Simulation summary

DFT (LDA) run on TiMoS2Se2 (P-6m2, #187) (remark: doubtful) finished: density of states within about 0.4 eV of the Fermi energy = 0.391 states/eV per atom
DFT-PBE run on SnHfO4 (I41md) finished: calculated lowest direct bandgap = 2.122 eV
DFT-r2SCAN run on Hf2CN (P-3m1, #164) finished: lattice constant a = 3.186 Å, c-axis length = 5.502 Å
DFT-PBE run on ZrAl2Ru3 (P-3m1) finished: mean atomic volume = 15.0 A^3/atom
DFT-PBEsol run on Ge4P2BrCl, Te substituting for Cl in a sheet, 1 in 4 (remark: doubtful: the moment doesn't fit the electron count, so bands are partly filled on this k-mesh) finished: total magnetic moment per cell = 0.555 μ_B, maximum atom-resolved spin moment = 0.075 μ_B
PET-OMAD-S (machine-learned potential) run on rock-salt HfC(001) surface (Fm-3m, #225), 11.5 Å film finished: E_surf = 1.91 J m⁻²; vs measured: HfC (phase not stated): mean surface energy 1.825 J/m² (1773 K, multiphase equilibrium)
HSE06@PBE run on HfPtS2Se2 (Pm, #6) finished: calculated lowest direct bandgap = 1.384 eV
DFT (LDA) run on In2PSb (P3m1, #156), point defect Te_Sb, under +0.5% of biaxial strain in the (0001) plane, 1 in 9 finished: lattice constant a = 4.351 Å, c-axis length = 7.136 Å, average distance from the impurity site to the 4 nearest atoms = 2.854 Å, volume change per atom = -0.034 %
PET-OMAD-S (machine-learned potential) run on lead cadmium telluride (Pb5CdTe6) (P-1, #2), point defect V_Pb^{0} (site 1 of 3), 24-atom cell, from the pure elements finished: defect formation enthalpy ΔHf = 1.64 eV
PET-MAD-S 1.6 (machine-learned potential) run on GaAl4As4Sb (R3m), (11-20) surface, 4.1 Å film finished: E_surf = 0.62 J m⁻²
rigid-ion Morse (force field) run on rock-salt SrO (Fm-3m), (001) surface, 15.4 Å film finished: E_surf = 0.59 J m⁻²
Vashishta (force field) run on SiO2 (I-4, #82) finished: mean atomic volume = 15.3 A^3/atom; vs measured: SiO2 (P3221): volume 12.58 Å³/atom (298 K, diffraction)
RPBE run on niobium vanadium oxide (NbVO5) (Cm, #8), (010) surface plane, 5.6 Å film (remark: doubtful: it includes the strain energy of another functional's geometry) finished: E_surf = 0.25 J m⁻²
DFT-PBE run on NbWSi4 (C2/m), (100) surface, 8.0 Å film finished: work function = 4.27 eV
DFT-PBE run on Na4SrCaV8O24 (P422, #89) (remark: doubtful: the cell isn't fully relaxed) finished: mean atomic volume = 15.1 A^3/atom
DFT-r2SCAN run on Ge2STe(010) surface (Cm, #8), 6.0 Å film (remark: doubtful: it includes the strain energy of another functional's geometry) finished: E_surf = 0.32 J m⁻²
DFT (LDA) run on Zn2SeTe (Pm, #6), point defect V_Zn^{0} (site 1 of 6), 24-atom cell, from the pure elements (remark: doubtful: it includes the strain energy of another functional's geometry) finished: defect formation enthalpy ΔHf = 2.53 eV
PBEsol+D3(BJ) run on wurtzite ZnSe(11-20) surface, 6.1 Å film finished: E_vac − E_CBM = 3.66 eV; vs measured: ZnSe (F-43m): electron affinity 4.09 eV (300 K)
r2SCAN+D4 run on In2GaAs2Sb(11-20) surface (P3m1, #156), 6.5 Å film (remark: doubtful: it includes the strain energy of another functional's geometry) finished: E_surf = 0.58 J m⁻²
DFT-PBEsol run on lithium tin nitride (Li2SnN2) (P-3m1, #164) finished: mean atomic volume = 10.0 A^3/atom
DFT-PBEsol run on Ge5Si3C2 (R3m) finished: density of states within about 0.2 eV of the Fermi energy = 0.138 states/eV per atom
DFT (LDA) run on cadmium tin sulfide (CdSn5S6) (Pm, #6), point defect S_Sn^{0} (site 3 of 5), 24-atom cell, from the pure elements (remark: doubtful: it includes the strain energy of another functional's geometry) finished: defect formation enthalpy ΔHf = 1.82 eV
DFT (LDA) run on MgCuAl2 (Cmcm), (001) surface, 10.7 Å film finished: work function = 4.17 eV
DFT-PBE run on C15 MgZn2 (Fd-3m), neutral Mg vacancy, 24-atom cell finished: mean outward relaxation of the nearest neighbours around the defect = -0.027 Å, largest atomic shift in the host crystal = 0.140 Å